Calculated properties

* Mg14AgSb (P-6m2, hexagonal): PBEsol atomic volume 21.7 Å3/atom
* TaNb2P3 (Cmmm, orthorhombic): PBEsol density of states N(E) averaged over approximately EF ± 0.4 eV 0.577 states/eV per atom
* K2AgBiI6 (Fm-3m, cubic), at 2 GPa: HSE06@PBE theoretical lowest direct band-gap energy E_dir 2.405 eV
* In2PSb (R3m, rhombohedral), on the lattice of In2PAs: HSE03 theoretical VBM–CBM gap 0.00 eV
* cobalt metagermanate (C2/c, monoclinic), no spin: r2SCAN atomic volume 10.3 Å3/atom [observed: CoGeO3 (C2/c): volume = 11.11 Å³/atom (diffraction)]
* cubic caesium antimonide, at 2 GPa: PBEsol hole effective mass (harmonic mean over directions) 0.537 m0
* PtPdGeSi (Pmn21, orthorhombic), +2% uniaxial strain along [001], other dimensions held: PET-OMat-S (machine-learned potential) E(ε) − E(0) 3.803 meV/atom, uniaxial stress (+ tensile, − compressive) 3.729 GPa
* AlInGa2Sb4 (P-4m2, tetragonal), -1.5% biaxial strain in the (100) plane, other dimensions held: PET-MAD-S 1.6 (machine-learned potential) E(ε) − E(0) 5.060 meV/atom, average in-plane stress (σxx + σyy)/2 (tensile > 0) -1.821 GPa